PBEsol+D3(BJ) gives LaCuS2 [P3m1] (external pressure of 3 GPa) a computed band gap of 1.27 eV. MACE-MPA-0 (machine-learned potential) predicts that Sr2NiCuSb2 [P-6m2] (+1.2% biaxial strain in the (0001) plane) has a mean atomic volume of 26.3 Å³ per atom. DFT-PBEsol gives Ti3Ru2Au [P4/mmm] a bulk modulus K of 198 GPa. DFT-PBEsol predicts that CdHg5S2Se4 [P1] (biaxial ε_∥ = +0.5%, (001) plane) has a wavenumber of the lowest-lying optical phonon at the Brillouin zone centre (negative if imaginary) of 22.23 1/cm. vdW-DF-cx predicts that VCo2Zn [Fm-3m] (remark: without LO-TO splitting) has a highest Γ-point phonon frequency of 262 1/cm. DFT (r2SCAN) predicts that SrIrRhO6 [P312] has an electronic density of states near the Fermi level (within about 0.2 eV) of 0.460 states/eV per atom, an electron spin polarization in an energy window around E_F of 78.10 %, a second-order elastic constant C11 of 147.7 GPa, a second-order elastic constant C12 of 197.6 GPa, a second-order elastic constant C13 of 62.92 GPa and a second-order elastic constant C33 of 97.09 GPa. hybrid DFT (HSE06) predicts that CuAl3As2Te2 [P-4m2] (same cell size and shape as CuGa3As2Te2) has a computed band gap of 1.60 eV. MS0 gives InAlSb2 [P-4m2] (biaxial ε_∥ = +1.6%, (001) plane) an elastic strain energy of 3.529 meV atom⁻¹ and a direction-averaged in-plane stress σ_ip (positive for tension) of 1.078 GPa. DFT (r2SCAN) predicts that NbFeAs [F-43m] has an average electron effective mass of 0.31 m0. DFT (r2SCAN) gives InAl2N3 [P3m1] (biaxial ε_∥ = +2.25%, (10-10) plane) a wavenumber of the lowest-lying optical phonon at the Brillouin zone centre (negative if imaginary) of 62.56 1/cm. r²SCAN+D3(BJ) gives HfPt4Se9Te [P3m1] (remark: without LO-TO splitting) a highest Γ-point phonon frequency of 234 1/cm. rev-vdW-DF2 gives Fe3Co4Ge [P4/mmm] (remark: doubtful: it includes the strain energy of another functional's geometry) an E_form of -0.08 eV per atom. SCAN gives Rh2ZnGe [P4/mmm] an E_form of -0.50 eV per atom. hybrid DFT (HSE06) predicts that HfNbZn2 [Fm-3m] (remark: without LO-TO splitting) has a highest Γ-point phonon frequency of 194 1/cm. DFT (r2SCAN) gives TiCoPtGa [I-4m2] a wavenumber of the lowest-lying optical phonon at the Brillouin zone centre (negative if imaginary) of 130.5 1/cm. DFT-PBEsol gives TiSiO4 [Pnc2] (remark: without LO-TO splitting) a highest Γ-point phonon frequency of 853 1/cm. DFT (r2SCAN) gives Na2SrSnS4 [I-42m] a static relative permittivity of 15.8. DFT (r2SCAN) gives AgPtPd2 [P4/mmm] a phonon-limited in-plane resistivity ρ_ab at room temperature of 7.918 uOhm cm, a ρ_ph(300 K) along c of 6.357 uOhm cm, a λ of 0.324 and an electronic mean free path ℓ at room temperature of 14.39 nm. MACE-MPA-0 (machine-learned potential) gives LaPdNi4 [Cmmm] an E_form of -0.36 eV per atom. DFT (r2SCAN) gives Hf3NbCN2 [I4mm] an electronic density of states near the Fermi level (within about 0.2 eV) of 0.363 states/eV per atom. DFT-PBEsol gives Pb5STe4 [R3m] an E_form of -0.18 eV per atom. DFT-PBEsol predicts that Sc2TiN3 [I4/mmm] has a wavenumber of the lowest-lying optical phonon at the Brillouin zone centre (negative if imaginary) of 245.2 1/cm. DFT (LDA) predicts that Hf3ZrNb2N6 [P-6m2] (remark: doubtful: it includes the strain energy of another functional's geometry) has an E_form of -2.14 eV per atom. DFT (r2SCAN) gives Sr2SH2 [I4/mmm] an E_form of -1.31 eV per atom. DFT-PBEsol predicts that Ag2InAlO4 [P-3m1] has a wavenumber of the lowest-lying optical phonon at the Brillouin zone centre (negative if imaginary) of 33.75 1/cm, an average high-frequency dielectric constant of 5.859 and a polarization-averaged long-wavelength refractive index of 2.421. PET-OMAD-S (machine-learned potential) gives MoPt2-type WPt2 (external pressure of 12 GPa) (remark: without LO-TO splitting) a highest Γ-point phonon frequency of 203 1/cm. rev-vdW-DF2 gives CaAg2P [Cm] an E_form of -0.35 eV per atom. DFT-PBEsol predicts that Nb3Pt4 [I4/mmm] (remark: without LO-TO splitting) has a highest Γ-point phonon frequency of 245 1/cm. Experiment gives CaGe2O5 (P-1) c = 6.862 Å (powder X-ray diffraction, on the paper's own axes). Experiment gives unstrained CaGe2O5 (phase not stated) a density of 4.86 g/cm³. hybrid DFT (HSE06) predicts that triclinic CaGe2O5 (biaxial ε_∥ = +2%, (100) plane) has a cell parameter a of 5.421 Å, a cell parameter along the b axis of 5.630 Å, a c-axis lattice parameter of 7.043 Å, a crystal density of 4.682 g/cm³, an average distance from each atom to its closest neighbor of 1.848 Å and a distance from germanium to the closest atom in its first coordination shell of 1.754 Å. hybrid DFT (HSE06) predicts that Ga2AlBSb4 [P3m1] (+2% biaxial strain in the (0001) plane, other dimensions held) has an electronic density of states near the Fermi level (within about 0.2 eV) of 0.028 states/eV per atom, an elastic strain energy of 9.099 meV atom⁻¹ and a direction-averaged in-plane stress σ_ip (positive for tension) of 2.671 GPa. revTPSS predicts that SrHfSb [I4/mmm] has a computed band gap of 0.00 eV. DFT (LDA) gives zinc-blende SiGe (+3.6% [001] uniaxial strain) a wavenumber of the lowest-lying optical phonon at the Brillouin zone centre (negative if imaginary) of 402.7 1/cm.